Calculated properties

We ran PBE on thortveitite-type Mn2V2O7 (-2.4% strain applied along the [010] axis) and found that its first-shell V bond distance (max.) is 1.803 Å and its mean lateral strain ε_lat is 0.821 %. When InGa2Al3P6 in Cm, monoclinic (-0.8% strain applied along the [001] axis) is calculated with GFN1-xTB (tight binding), the volume per atom is 22.4 A^3/atom. When a sheet of MoSe2 is calculated with PBE, the electron affinity (EA) is 3.86 eV. When Fe3CoNi3 in Cm, monoclinic is calculated with r²SCAN, the density of states N(E) averaged over approximately E_F ± 0.2 eV is 0.829 states/eV per atom, the degree of spin polarisation around E_F is -65.15 % and the maximum site-projected spin moment is 2.866 Bohr magnetons. When As2S2Te in I4_1md, tetragonal (lattice parameters set to Sb2S2Te values) is calculated with r2SCAN+rVV10, the theoretical band-gap energy is 1.44 eV. When CaBGeO in P4/nmm, tetragonal is calculated with optB88-vdW, the theoretical band-gap energy is 0.00 eV. Experimentally, K2NaGaAs2 (Ibam) has a volume of 27.31 Å³/atom (diffraction). When K2NaGaAs2 in Ibam is calculated with PBEsol, the volume per atom is 27.3 A^3/atom. When TaSi3C4 in P3m1, trigonal is calculated with PBE, the heat of formation is -0.13 eV per atom.